First-principles data

| formula | symmetry | system | method | remark | result | lab value |
|---|---|---|---|---|---|---|
| Cs₂MnFeS₄ | Imm2 | -1% (001) biaxial strain | optB88-vdW | not the ground state; doubtful | electronic density of states near the Fermi level (within about 0.2 eV) 0.300 states/eV per atom; degree of spin polarisation around E_F 3.38 % | - |
| ordered Sn₀.₁₂₅Si₀.₈₇₅ | Amm2 | - | PBEsol | - | atomic volume 22 Å³ per atom | - |
| RuRh₂CoAl₄ | P4mm | (001) biaxial strain, ε_∥ = -2.25%, ε_⊥ = 0 | PBEsol | - | electronic density of states near the Fermi level (within about 0.2 eV) 0.278 states/eV per atom; elastic strain energy 21.12 meV atom⁻¹; half-trace of the in-plane stress tensor (compression negative) -12.34 GPa | - |
| VWMo2S8 | P-6m2 | - | optB88-vdW | - | net magnetization 0.1 μB per atom | - |
| YZn | Fm3̄m | - | LDA | - | atomic volume 24 Å³ per atom | YZn (Pm-3m): volume = 22.56 Å³/atom (diffraction) |
| SrAl₂TiO₆ | R32 | at p = 7.5 GPa | HSE06 | - | calculated E_g (direct) 3.174 eV | - |
| ZrSnTe₄ | P3̄m1 | +1% (0001) biaxial strain | vdW-DF-cx | - | electronic density of states near the Fermi level (within about 0.2 eV) 0.322 states/eV per atom | - |
| ordered Ge₀.₁₂₅Si₀.₈₇₅ | R3 | +1.6% (0001) biaxial strain | PBE | doubtful | electronic density of states near the Fermi level (within about 0.2 eV) 0.094 states/eV per atom | - |